Calculated properties

PET-OMat-S (machine-learned potential) gives β-Ag2Te (+1.6% (010) biaxial strain, out-of-plane dimension fixed) an E_strained − E_unstrained of 4.550 meV atom⁻¹ and an average in-plane stress (σxx + σyy)/2 (tensile > 0) of 1.839 GPa.
LDA predicts that BiTaO4 (Cmcm, #63) has a ΔEf of -2.57 eV per atom.
Experiment gives MnAs (Pnma) a volume of 16.73 Å³/atom (diffraction). PBEsol gives MnAs (P63/mmc) a cell volume per atom of 14.9 A^3/atom.
MACE-MPA-0 (machine-learned potential) predicts that LaSi2TaO8 (I-4, #82) has an elastic modulus C44 of 12.54 GPa and a ν_VRH of 0.393.
SevenNet-l3i5 (machine-learned potential) predicts that ordered Ta0.75Nb0.25 (Fm-3m, #225) has a bulk modulus of 191 GPa.
PBE+D3(BJ) gives W3NbSe8 (Pmm2, #25) ((010) biaxial strain, ε = -1%) a cell parameter a of 3.284 Å, a lattice parameter b of 12.70 Å, a cell parameter along the c axis of 5.689 Å, a volumetric mass density of 8.929 g/cm³, a mean nearest-neighbour distance of 2.537 Å and a min. Se–1NN distance of 2.528 Å.
PBEsol predicts that LiBiO3 (R-3) has a static dielectric constant ε0 of 14.2.
MACE-MPA-0 (machine-learned potential) gives PdCoBaAs2 (I-4m2, #119) (remark: not the ground state) an elastic modulus C44 of 27.50 GPa.